{"compound": "gaseous Hf(C4H9Se)2(C5H5)2 (C4H9Se has SMILES CC(C)(C)[Se-])", "system": "from the crystal with space group P41212, 4 formula units per primitive cell, hypothetical packing copied from the Zr analogue", "method": "rev-vdW-DF2", "molecular dipole moment [D]": 1.80, "lowest harmonic vibrational frequency [cm⁻¹]": 26, "average hafnium–selenium bond length [Å]": 2.619, "average hafnium–carbon bond length [Å]": 2.505}
{"compound": "vacuum-separated ZrO₂ (001) slab containing 4 cation planes and constructed from the non-centrosymmetric orthorhombic structure (space group Pca2_1)", "system": "polar axis: c, cell area: 27 Å², H₂O uptake: 2 per face per cell, face labels: as-cut polarization", "method": "r2SCAN+rVV10", "remark": "not checked against measurements; the film left that phase as it relaxed, and what it became depends on the search", "cation layer 1–2 spacing (numbering from the +P face) [Å]": 2.753, "cation layer 2–3 spacing (numbering from the +P face) [Å]": 2.388, "cation layer 3–4 spacing (numbering from the +P face) [Å]": 2.750}
{"compound": "reaction CCHCHO* + O* → CCHCO* + OH* on the Ir(111) surface", "method": "optB88-vdW//rev-vdW-DF2", "remark": "the same calculation in rev-vdW-DF2 missed its lab check", "transition-state energy relative to the separately adsorbed reactants [eV]": 1.93}
{"compound": "tetragonal RbAgF₃ (rubidium silver fluoride)", "space_group": "I4/mcm, no. 140", "experiment": "a = 6.339, c = 8.437 Å (tetragonal distorted perovskite, 300 K, powder XRD)", "method": "r2SCAN meta-GGA", "unit-cell parameter a [Å]": 6.177, "c lattice constant [Å]": 8.663}
{"compound": "β-Ga₂O₃", "system": "Cr_{Ga} center, charge state 0, total spin 3/2, Ga site with CN = 6 (avg. Ga–O 2.00 Å), point group ≈ Cs", "method": "r2SCAN on HSE06 geometries", "N↑ − N↓ summed over all Cr atoms [electrons]": 2.81, "N↑ − N↓ summed over all Ga atoms [electrons]": 0.04, "N↑ − N↓ summed over all O atoms [electrons]": 0.14}
{"compound": "amorphous mixed oxide of indium, gallium and zinc in the atomic proportions 3:1:1", "system": "Ga atom (bonded to 4 O at 1.78 to 2.12 Å), defect-free, melt-quenched sample 4", "method": "LAK on r2SCAN geometries", "remark": "such values missed their lab check; a learned potential made the glass", "⁷¹Ga QCC (C_Q) [MHz]": 37.2}
{"compound": "sinoite (Si₂N₂O)", "system": "Fᵢ center, minimum-energy geometry along the jump path", "method": "DFT (PBEsol)", "remark": "not checked against measurements", "charge-state -1 relaxation volume, Fermi level pinned to the valence band edge [Å^3]": 7.8, "relaxation volume at charge -1, Fermi level at the bottom of the conduction band [Å^3]": -2.6}
{"compound": "clean AlN(101̄0) surface", "system": "C atom (bonded to 3 H and O) of intact adsorbed MeOH, adsorption density 1.08 nm⁻²", "method": "r2SCAN+rVV10", "remark": "at best metastable, as a reacted form is lower", "interatomic distance between bonded C and H atoms [Å]": 1.09, "interatomic distance between bonded C and O atoms [Å]": 1.45, "vertical distance above the highest heavy atom of the adsorbate-free surface [Å]": 2.6}
{"compound": "amorphous mixed oxide of indium, gallium and zinc in the atomic proportions 1:1:2", "system": "Ga atom (neighbours O at 1.82, 1.83 and 1.84 Å; nearest metal Zn at 2.82 Å; 1.81 Å from the defect) with the most spin in its sphere at an O vacancy holding one H (charge 0; as H on metal; the missing O was bonded to 1 Ga and 3 Zn; nearest metals Zn at 1.8 Å, Ga at 1.8 Å, Zn at 2.9 Å, Zn at 3.4 Å and Zn at 3.4 Å)", "method": "HSE06 on r2SCAN geometries", "remark": "a learned potential made the glass; this form is never the stable one in HSE06", "s-like net spin within the atom's PAW radius [electrons]": 0.054, "np↑ − np↓ within the atomic PAW sphere [electrons]": 0.087, "l = 2 spin population in the atom's PAW augmentation sphere [electrons]": 0.016}
{"compound": "amorphous indium gallium oxide with an atomic In:Ga ratio of 1:1", "system": "Ga atom (bonded to 4 O; 2.82 Å from the defect) at interstitial H (charge -1; as a hydroxyl; nearest metals Ga at 2.4 Å, In at 2.6 Å, In at 2.7 Å, Ga at 2.8 Å and Ga at 2.9 Å)", "method": "r2SCAN meta-GGA", "remark": "such values missed their lab check; a learned potential made the glass; the structure isn't a minimum in HSE06; metals trap two of the electrons, and in HSE06 such forms are almost never as stable as charge +1; includes a lasting rearrangement of the glass", "⁷¹Ga QCC (C_Q) [MHz]": 12.1, "quadrupole asymmetry parameter η": 0.73}
{"compound": "perovskite-structured KTaO₃", "system": "stress-free, space group Pm-3m, pseudocubic axes a ≤ b ≤ c", "method": "DFT (PBEsol)", "remark": "not checked against measurements", "average bond angle at the anions bridging octahedra [°]": 180.0}
{"compound": "tetragonal (P42/nmc) Hf0.5Zr0.5O2", "system": "clamped to the polar phase's (101) plane at +1% biaxial strain, in its own lowest orientation, one quasi-random Hf16Zr16O64 cell", "method": "r2SCAN+rVV10", "average Born effective charge of Hf [e]": 5.31, "average Born effective charge of Zr [e]": 5.39, "average Born effective charge of O [e]": -2.67}
{"compound": "wurtzite ZnO with hafnium substituted on 2.08% of cation sites and a compensating cation-vacancy concentration of 2.08% of cation sites", "system": "relaxed lattice parameters and positions (zero stress), one Zn₄₆HfO₄₈ SQS, no configurational averaging", "method": "r2SCAN+rVV10", "remark": "not checked against measurements", "stiffened longitudinal acoustic velocity along c [km s⁻¹]": 6.05}
{"compound": "amorphous Al2O3 with 7.2 OH per nm²", "system": "reaction CF3C2H4SH → C3H4F3S* + H* (by S-H scission), 1.11 nm² cell", "method": "optB88-vdW//r2SCAN+rVV10", "remark": "not checked against measurements; one patch of a glass that a learned potential made; the slab has a lower form", "energy of the adsorbed products relative to the separated reactants [eV]": -0.73}
{"compound": "the aqueous cleavage of the Si-O bond of Si(OSiH3)2(OH)-OSiH3 (a cluster model of SiO2) by OH⁻ with N(CH3)4⁺", "system": "3 further explicit waters, etchant at 1 mol/L, its parts already together, associative path", "method": "ωB97M-V/SMD//B3LYP-D4", "remark": "this method missed its lab check", "G_rel of the reactant complex (RC) at 25 °C, with the infinitely separated reactants set to zero [kJ/mol]": -26.7, "relative Gibbs energy of TS1 (Si-O bond forming and H transfer, 25 °C, separated reactants taken as zero) [kJ/mol]": 37.3, "free energy of the adduct intermediate relative to the isolated reactants at 25 °C [kJ/mol]": -9.9, "G(TS2) − G(separated reactants) for the Si–O bond-breaking step at 25 °C [kJ/mol]": 14.2, "free energy of the product complex with respect to the isolated reactants at 25 °C [kJ/mol]": -15.6}
{"compound": "B-Nb2O5", "space_group": "C2/c", "system": "Zr on Nb's site", "method": "DD-RSH-CAM", "remark": "this method missed its lab check on levels", "zero-phonon energy for electron capture at a centre of charge 0 [eV]": 3.25, "Franck–Condon shift for electron capture at charge 0 [eV]": 1.67, "⟨ħω⟩ (e⁻ capture, initial q = 0) [meV]": 55, "lower bound on the electron–phonon coupling strength (Huang–Rhys S) for electron capture at defect charge 0": 30.2, "classical electron capture barrier for charge state 0 [eV]": 0.38, "free-to-bound emission peak (radiative electron capture, initial q = 0) [eV]": 1.58}
{"compound": "Si(111)-Cl surface", "system": "reaction SiH4(g) + Cl* → H* + SiH3Cl(g) (exchange with a surface group; the two bonds swap partners) at a surface Si atom, 1.15 nm² surface cell", "method": "transition-state theory on rev-vdW-DF2//r2SCAN+rVV10", "remark": "not checked against measurements", "log10 of the gas-surface reaction rate in s⁻¹ per free site at a reactant gas pressure of 1 Torr and 400 °C": -12.1, "log10 of the gas-surface reaction rate in s⁻¹ per free site at a reactant gas pressure of 1 Torr and 600 °C": -8.7, "log10 of the gas-surface reaction rate in s⁻¹ per free site at a reactant gas pressure of 1 Torr and 800 °C": -6.6, "log10 of the gas-surface reaction rate in s⁻¹ per free site at a reactant gas pressure of 1 Torr and 1000 °C": -5.1}
{"compound": "SiH2(NHtBu)2 adsorbed on TiN(111), with a full layer of O in the places of the next N", "system": "non-dissociative adsorption, θ = 0.68 nm⁻²", "method": "rev-vdW-DF2", "remark": "not checked against measurements; an idealized termination; at best metastable, as a reacted form is lower in r2SCAN+rVV10; a bond of the surface opens", "ΔE_ads (negative means binding) [eV]": -1.36}
{"compound": "Heusler LiAg₂In", "space_group": "Fm3̄m, no. 225", "method": "RPBE + Boltzmann transport with electron-phonon scattering", "remark": "the same calculation in r2SCAN missed its lab check on Hall coefficients for a constant mean free path", "ordinary RH at 295 K (low-field limit, negative if electron-like) [×10⁻¹⁰ m³/C]": 0.585, "phonon-limited Hall mobility μH at 295 K [cm²/Vs]": 6.5}
{"compound": "CHF₃ on unpassivated RuAl(110)", "system": "non-dissociative adsorption, θ = 1.00 nm⁻²", "method": "r2SCAN+rVV10", "length of the shortest adsorbate-to-surface F-Ru bond [Å]": 2.72, "largest adsorption-induced change in C-F bond length [Å]": 0.019, "largest adsorption-induced change in C-H bond length [Å]": 0.004}
{"compound": "clean Cu(111)", "system": "HfCl4 adsorbed on a full inhibitor layer of pyridine (bound by pyridine → C5H4N* + ½ H2; 4.7 per nm²), 1.48 nm² supercell", "method": "transition-state theory on optB88-vdW//r2SCAN+rVV10", "remark": "not checked against measurements; with estimated vibrations", "150 °C rate constant for desorption as the intact molecule, as log10(k/s⁻¹)": 11.9, "250 °C rate constant for desorption as the intact molecule, as log10(k/s⁻¹)": 12.8}
{"compound": "alpha-cristobalite SiO₂ (101) surface, single silanol coverage 4.9 /nm²", "system": "reaction O-GaEt2* + H2O + H2O → O-GaEt(OH)* + C2H6 + H2O (co-reactant's ligand exchange; following O-H* + GaEt3 → O-GaEt2* + C2H6; the grafted Ga is bonded to one O and one OH of the surface), 1.63 nm² surface cell", "method": "HSE06-D3(BJ)//r2SCAN+rVV10", "remark": "not checked against measurements", "energy of co-adsorbing both molecules ahead of reaction (negative when bound) [eV]": -1.50, "net reaction energy including product desorption, from separated reactants to separated products [eV]": -0.67, "ΔE_rxn from the separated reactants to the separated products, at the most favourable site found [eV]": -1.11, "energy change from separated reactants to products still adsorbed on the surface [eV]": -1.10, "energy required to desorb both gaseous products [eV]": 0.43}
{"compound": "bare Mo(110)", "system": "one impact of a neutral 25 eV Ar atom, incident along the normal, on a line that passes 1.56 Å from Mo at the top and 1.68 Å from Mo at the top, slab at 0 K, depths below the host's highest atom, negative above it", "method": "r2SCAN molecular dynamics", "remark": "one trajectory, not a mean", "potential energy gain after 493.4 fs [eV]": 8.10}
{"compound": "O interstitial in amorphous In-Ga-Zn-O (In:Ga:Zn = 3:2:1)", "system": "at a site where it rests at charge 0 as a peroxide ion, with O bonded to Ga at 1.89 Å, Ga at 2.06 Å, and O bonded to Ga at 2.08 Å, In at 2.15 Å, In at 2.34 Å", "method": "HSE06 hybrid DFT", "remark": "a learned potential made the glass; not checked against measurements, and a related check on crystals missed; a single hole may be bound too weakly; one site in one model", "effective correlation energy U [eV]": -0.44}
{"compound": "low-density non-crystalline InGaZnO₄ (mass density 4.75 g/cm³)", "system": "Ga atom (bonded to 4 O; 2.92 Å from the defect) at interstitial H (charge +1; as a hydroxyl; nearest metals In at 2.8 Å, In at 2.8 Å, Ga at 2.8 Å, In at 2.9 Å and Ga at 2.9 Å)", "method": "HSE06 on r2SCAN geometries", "remark": "such values missed their lab check; a learned potential made the glass", "⁷¹Ga QCC (C_Q) [MHz]": 14.9}
{"compound": "a free-standing (211) film of 5 cation layers cut from antipolar orthorhombic (Pbca) HfO2", "system": "indexed on a 10.0 × 5.2 × 5.0 Å cell, with 8 H2O taken up on each face per 89 Å² cell", "method": "r2SCAN on r2SCAN+rVV10 geometries", "remark": "not checked against measurements", "energy with respect to the bulk monoclinic (P21/c) phase and isolated H₂O at 0 K [meV per cation]": -37.4, "polymorph energy of the bulk from which the slab was cut, measured from the monoclinic (P21/c) bulk [meV per cation]": 44.1}
{"compound": "aqueous Si–N bond cleavage in SiF₃-N(SiH₃)₂ (Si3N4 cluster model) by H2O with the assistance of H₃PO₄", "system": "1 M etchant, 3 more waters treated explicitly, associative channel", "method": "LC-ωPBE-D3(BJ)/SMD//B3LYP-D4", "remark": "this method missed its lab check; in ωB97M-V/SMD it lies below a neighboring minimum, so is no barrier from that side", "ΔG(TS2, 2 H transfers) vs. separated reactants at 25 °C [kJ/mol]": 19.6}
{"compound": "gas-phase dissociative ionization e⁻ + SiF(OMe)2 → SiF(OMe)⁺ + OCH3 + 2 e⁻", "method": "B2GP-PLYP-D3(BJ)//ωB97X-D3(BJ)", "remark": "not checked against measurements", "thermochemical threshold Eth(0 K) [eV]": 12.24}
{"compound": "the gas-phase dissociative ionization e⁻ + Al(NEtMe)2 → Al(NEtMe) + NEtMe⁺ (rearranged) + 2 e⁻", "method": "PBE0-D3(BJ)//ωB97X-D3(BJ)", "remark": "not checked against measurements", "thermochemical threshold Eth(0 K) [eV]": 7.23}
{"compound": "gas-phase dissociation NbCl5(AsH3)⁺ (in loosely held pieces) → NbCl4(AsH3)⁺ + Cl", "method": "ωB97M-V//ωB97X-D3(BJ)", "remark": "not checked against measurements; DFT may falsely share the charge between the ion's pieces", "dissociation energy (T = 0 K) [eV]": 1.21}
{"compound": "scandium-doped wurtzite AlN (20.8% of cation sites)", "system": "relaxed lattice parameters and positions (zero stress), one Al₃₈Sc₁₀N₄₈ SQS, no configurational averaging", "method": "r2SCAN meta-GGA", "stiffened longitudinal acoustic velocity along c [km s⁻¹]": 9.69}
{"compound": "gas-phase dissociative electron attachment e⁻ + SiMe3(O2CH) → SiMe3 + O2CH⁻", "method": "r2SCAN-D4//ωB97X-D3(BJ)", "remark": "not checked against measurements", "thermochemical threshold Eth(0 K) [eV]": 1.74}